When FeNiSb8V2 [P2/m] is calculated with PBE, the a-axis length is 5.970 angstrom, the b lattice parameter is 3.292 angstrom, the lattice constant c is 13.55 angstrom and the β (conventional cell) is 90.20 deg.

We ran PBEsol on Ge3Si5Ti8 [P2/m] (+1% axial strain in the [001] direction) and found that its a-axis length is 4.310 angstrom, its b lattice parameter is 3.601 angstrom, its lattice constant c is 15.25 angstrom, its calculated density is 5.215 g/cm^3, its mean nearest-neighbour (NN) spacing is 2.611 angstrom and its d_min(Si–first shell) is 2.580 angstrom.

We ran PBEsol on Ti7IrSi8 [Pm] (+0.5% biaxial strain in the (001) plane) and found that its a-axis length is 4.965 angstrom, its b lattice parameter is 3.707 angstrom, its lattice constant c is 12.53 angstrom, its calculated density is 5.417 g/cm^3, its mean nearest-neighbour (NN) spacing is 2.476 angstrom and its d_min(Ti–first shell) is 2.504 angstrom.

When BiKO4V [R-3] is calculated with PBE+U, the a-axis length is 5.403 angstrom and the lattice constant c is 31.24 angstrom.

We ran LDA on MnPtGa [P63/mmc] (-0.8% biaxial strain in the (0001) plane) and found that its a-axis length is 4.226 angstrom, its lattice constant c is 5.287 angstrom, its calculated density is 12.99 g/cm^3, its mean nearest-neighbour (NN) spacing is 2.507 angstrom, its d_min(Mn–first shell) is 2.643 angstrom and its longest Mn–X distance (X = first-shell neighbor) is 2.775 angstrom. Measurements on unstrained MnPtGa (P63/mmc) find a = 4.328, c = 5.576 Å (diffraction).

We ran PBEsol on LaIn6 [P4/nbm] and found that its a-axis length is 6.579 angstrom, its lattice constant c is 8.544 angstrom, its calculated density is 7.433 g/cm^3, its mean nearest-neighbour (NN) spacing is 2.925 angstrom, its d_min(In–first shell) is 2.737 angstrom and its longest In–X distance (X = first-shell neighbor) is 3.441 angstrom.

We ran PBE on S10Ta3V [P4mm] (3 GPa) and found that its a-axis length is 6.391 angstrom, its lattice constant c is 10.75 angstrom, its calculated density is 3.460 g/cm^3, its mean nearest-neighbour (NN) spacing is 2.252 angstrom, its d_min(Ta–first shell) is 2.207 angstrom and its longest Ta–X distance (X = first-shell neighbor) is 2.339 angstrom.

When Cu2S2Se2W [Fmm2] (+0.8% axial strain in the [010] direction) is calculated with PBE+D3(BJ), the a-axis length is 7.598 angstrom, the b lattice parameter is 7.877 angstrom, the lattice constant c is 10.16 angstrom, the calculated density is 5.822 g/cm^3, the mean nearest-neighbour (NN) spacing is 2.297 angstrom and the d_min(Se–first shell) is 2.373 angstrom.

When Ru2PS2Br [P21] (+0.75% biaxial strain in the (001) plane) is calculated with LDA, the a-axis length is 5.745 angstrom, the b lattice parameter is 5.711 angstrom, the lattice constant c is 5.732 angstrom, the calculated density is 6.662 g/cm^3, the mean nearest-neighbour (NN) spacing is 2.256 angstrom and the d_min(Br–first shell) is 2.464 angstrom.

When B6Mo5 [Cmmm] (under biaxial strain of +3% in the (001) plane) is calculated with PBEsol, the a-axis length is 3.159 angstrom, the b lattice parameter is 22.95 angstrom, the lattice constant c is 3.067 angstrom, the calculated density is 8.134 g/cm^3, the mean nearest-neighbour (NN) spacing is 2.072 angstrom and the d_min(Mo–first shell) is 2.289 angstrom.

We ran LDA on an ultrathin sheet of stannic sulfide and found that its a-axis length is 3.610 angstrom, its mean nearest-neighbour (NN) spacing is 2.549 angstrom, its z_max − z_min of the atomic positions is 2.934 angstrom, its d_min(Sn–first shell) is 2.549 angstrom and its longest Sn–X distance (X = first-shell neighbor) is 2.549 angstrom.

When BrNbP [P-6m2] is calculated with PBE+D3(BJ), the a-axis length is 3.360 angstrom, the lattice constant c is 24.16 angstrom, the calculated density is 5.729 g/cm^3 and the mean nearest-neighbour (NN) spacing is 2.552 angstrom.

We ran r²SCAN on caesium magnesium fluoride [Pm-3m] and found that its a-axis length is 4.194 angstrom, its calculated density is 4.823 g/cm^3 and its mean nearest-neighbour (NN) spacing is 2.271 angstrom.

When Si4TaTi2Zr [Pmm2] (3 GPa) is calculated with PBEsol, the a-axis length is 3.619 angstrom, the b lattice parameter is 7.527 angstrom, the lattice constant c is 4.419 angstrom, the calculated density is 6.625 g/cm^3, the mean nearest-neighbour (NN) spacing is 2.581 angstrom and the d_min(Ta–first shell) is 2.663 angstrom.

We ran PBEsol on C2Sn2Sr3Zr3 [P-4m2] and found that its a-axis length is 4.827 angstrom, its lattice constant c is 9.746 angstrom, its calculated density is 5.835 g/cm^3 and its mean nearest-neighbour (NN) spacing is 2.555 angstrom.

When RuCoSi4 [R-3m] (at 3 GPa) is calculated with PBEsol, the a-axis length is 3.722 angstrom, the lattice constant c is 20.11 angstrom, the calculated density is 5.623 g/cm^3, the mean nearest-neighbour (NN) spacing is 2.290 angstrom, the d_min(Si–first shell) is 2.239 angstrom and the longest Si–X distance (X = first-shell neighbor) is 2.713 angstrom.

When YbScSb4 [Amm2] is calculated with PBE, the a-axis length is 4.648 angstrom, the b lattice parameter is 4.162 angstrom, the lattice constant c is 15.83 angstrom, the calculated density is 7.648 g/cm^3 and the mean nearest-neighbour (NN) spacing is 3.096 angstrom.

We ran r2SCAN+rVV10 on Al2B3GaN6 [P3m1] (6 GPa) and found that its a-axis length is 2.772 angstrom, its lattice constant c is 14.29 angstrom, its calculated density is 4.192 g/cm^3, its mean nearest-neighbour (NN) spacing is 1.713 angstrom, its d_min(N–first shell) is 1.556 angstrom and its longest N–X distance (X = first-shell neighbor) is 1.919 angstrom.

We ran r²SCAN on Ni3In2Bi2 [C2/m] and found that its a-axis length is 12.78 angstrom, its b lattice parameter is 4.133 angstrom, its lattice constant c is 5.469 angstrom, its calculated density is 9.985 g/cm^3, its mean nearest-neighbour (NN) spacing is 2.619 angstrom and its β (conventional cell) is 108.5 deg.

We ran PBE on AgOSY [I-4m2] (2 GPa) and found that its a-axis length is 5.191 angstrom, its lattice constant c is 10.62 angstrom, its calculated density is 5.681 g/cm^3, its mean nearest-neighbour (NN) spacing is 2.476 angstrom, its d_min(S–first shell) is 2.596 angstrom and its longest S–X distance (X = first-shell neighbor) is 2.658 angstrom.

We ran r²SCAN on PtRu3 [Imm2] (under biaxial strain of +1.5% in the (001) plane) and found that its a-axis length is 2.770 angstrom, its b lattice parameter is 8.799 angstrom, its lattice constant c is 4.676 angstrom, its calculated density is 14.52 g/cm^3, its mean nearest-neighbour (NN) spacing is 2.683 angstrom and its d_min(Ru–first shell) is 2.682 angstrom.

When Co2Ge2PdRu [P-6m2] (5 GPa) is calculated with PBE, the a-axis length is 4.203 angstrom, the lattice constant c is 5.148 angstrom, the calculated density is 9.922 g/cm^3, the mean nearest-neighbour (NN) spacing is 2.462 angstrom, the d_min(Co–first shell) is 2.532 angstrom and the longest Co–X distance (X = first-shell neighbor) is 2.757 angstrom.

We ran PBEsol on HfO6Pb2Ti [P4mm] (under biaxial strain of -1.6% in the (110) plane) and found that its a-axis length is 5.618 angstrom, its lattice constant c is 4.120 angstrom, its calculated density is 9.410 g/cm^3, its mean nearest-neighbour (NN) spacing is 2.040 angstrom, its d_min(Pb–first shell) is 2.533 angstrom and its longest Pb–X distance (X = first-shell neighbor) is 2.842 angstrom.

We ran PBE on La2Sb [I4/mmm] (under biaxial strain of -1% in the (001) plane) and found that its a-axis length is 4.607 angstrom, its lattice constant c is 18.35 angstrom, its calculated density is 6.816 g/cm^3, its mean nearest-neighbour (NN) spacing is 3.318 angstrom, its d_min(Sb–first shell) is 3.349 angstrom and its longest Sb–X distance (X = first-shell neighbor) is 3.417 angstrom. Experimentally, unstrained La2Sb (I4/mmm) has a = 4.629, c = 18.098 Å (diffraction) and a density of 6.87 g/cm³ (298 K, X-ray density).